Calculated properties

Q: What does PET-OMat-S (machine-learned potential) give for Fe2Pt3Ni3 [P4mm]?
A: The shear modulus (Hill average) is 90.18 GPa, the Young's modulus (Hill average) is 222.1 GPa, the elastic constant C11 is 230.8 GPa, the elastic constant C12 is 101.2 GPa, the elastic constant C13 is 97.42 GPa and the elastic constant C33 is 192.1 GPa.

Q: What does PBEsol give for ZrTiO4 [Pmma] (biaxially strained by -4.5% in the (001) plane)?
A: The lattice constant a is 3.718 Å, the lattice constant b is 3.705 Å, the lattice constant c is 10.83 Å, the density is 4.522 g/cm³, the mean distance to the nearest neighbour is 1.948 Å and the shortest distance from Zr to its first shell of neighbours is 1.979 Å.
In the lab, unstrained ZrTiO4 (orthorhombic, Pbcn) shows a density of 5.15 g/cm³ (theoretical density from unit cell).

Task: estimate the PBE result for WMo7N8 [P2/m] (+1% biaxial strain in the (100) plane).
Answer: density of states within about 0.4 eV of the Fermi level 0.496 states/eV per atom, energy relative to the unstrained cell 4.441 meV/atom and mean in-plane stress, positive in tension 7.184 GPa

Q: What does PBE give for AlCu [Pm-3m]?
A: The volume is 13.5 Å³/atom.
In experiments on AlCu (C2/m), the volume is 14.03 Å³/atom (diffraction).